Computed values

Calculations on orthorhombic UAmS3 in Pnma with DFT-r2SCAN yield a volume of 23 Å³/atom. Calculations on tetragonal Hf2NbGe2 in P4/mbm with DFT-r2SCAN yield a volume of 18 Å³/atom. With r2SCAN+rVV10, we obtain for monoclinic C6H14Bi2I8N2O4S2 in P21 a volume of 19 Å³/atom. Experiment gives it a volume of 19.12 Å³/atom (296 K, diffraction). With DFT-r2SCAN, we obtain for LaRuAl4 in Pmma a volume of 19 Å³/atom. Calculations on tetragonal Ca2MgInN in P4/mmm with DFT-r2SCAN yield a volume of 21 Å³/atom. Calculations on orthorhombic YSi in Pnma with DFT-r2SCAN yield a volume of 22 Å³/atom. Calculations on tetragonal Ce2MgCu2 in P4/mbm with DFT-r2SCAN yield a volume of 23 Å³/atom. Calculations on tetragonal V2Mn3 in I4/mmm with DFT-r2SCAN yield a volume of 14 Å³/atom. Calculations on rhombohedral Am4ZrO10 in R-3m with DFT-r2SCAN yield a volume of 13 Å³/atom. With r2SCAN+rVV10, we obtain for tetragonal Cu3SiTe4 in I-42m a volume of 25 Å³/atom. With DFT-r2SCAN, we obtain for tetragonal TiNb2Zn in P4mm a volume of 17 Å³/atom. Calculations on monoclinic Na2PdH2F8 in C2/m with DFT-r2SCAN yield a volume of 11 Å³/atom.